Simulation summary

N5 Ti3 V2 (R-3m), ε_[0001] = +3%, uniaxial by LDA → D(E) averaged from about 0.2 eV below to about 0.2 eV above EF 0.529 states/eV per atom
Sc2AlIn3N6 (C2/m), +3.38% shear strain between [100] and [010] by HSE06 → calculated energy gap 3.0 eV
half-Heusler HfPtGe (F-43m) by PET-MAD-S 1.6+D3(BJ) (machine-learned potential) → arithmetic mean of the Voigt and Reuss shear moduli 55.82 GPa, VRH Young's modulus 150.3 GPa, elastic stiffness constant C11 212.3 GPa, elastic stiffness constant C12 138.1 GPa, elastic stiffness constant C44 73.38 GPa, Hill-averaged Poisson ratio 0.346
rutile SnO2, -1.6% (001) biaxial strain by rigid-ion Morse (force field) → atomic volume 12 A^3/atom [measured: unstrained SnO2 (P42/mnm): volume 11.92 Å³/atom (diffraction)]
ScMn6Sn3Si3 (P-6m2) by PET-OMat-S (machine-learned potential) (remark: without LO-TO splitting) → highest-frequency Γ mode without LO–TO splitting 337 1/cm
K6 Se4 Zn1 (P63mc), -0.75% (0001) biaxial strain by revPBE → calculated minimum vertical band gap 2.076 eV
Al2 Cu1 Ni1 (Cmmm) by SevenNet-l3i5 (machine-learned potential) (remark: without LO-TO splitting) → highest-frequency Γ mode without LO–TO splitting 393 1/cm
B33 HfPt (Cmcm) by PBE → D(E) averaged from about 0.2 eV below to about 0.2 eV above EF 0.470 states/eV per atom, Fermi velocity averaged over the Fermi surface 4.181 10⁵ m/s
Ge1 O6 Sr2 Zr1 (Pmm2) by PBE+D3(BJ) (remark: doubtful) → mean distance to the closest neighbouring atom 2.099 angstrom, lattice constant c 4.042 angstrom
Ga3 Ir2 La2 Sb3 (Cm) by rSCAN → calculated energy gap 0.0 eV
rock-salt GeTe by WC → heat of formation -0.1 eV atom⁻¹ [measured: GeTe (R3m): formation enthalpy -33.5 kJ/mol, or -0.174 eV/atom]
Re1 Se4 V1 (P-6m2) by r²SCAN (remark: doubtful: it includes the strain energy of another functional's geometry) → heat of formation -0.5 eV atom⁻¹
CoCu2Al3 (Fmm2) by LDA (VWN) → D(E) averaged from about 0.2 eV below to about 0.2 eV above EF 0.498 states/eV per atom
Ir1 Pd1 Si2 (P21/m) by SevenNet-l3i5 (machine-learned potential) → arithmetic mean of the Voigt and Reuss shear moduli 38.39 GPa, VRH Young's modulus 106.5 GPa
MnZn5O6 (P3m1) by PET-OMat-S (machine-learned potential) → atomic volume 13 A^3/atom
ordered Sn0.5Si0.5S2 (I-4), lattice parameters set to SnGeS4 values by PBE0@PBE → calculated energy gap 4.0 eV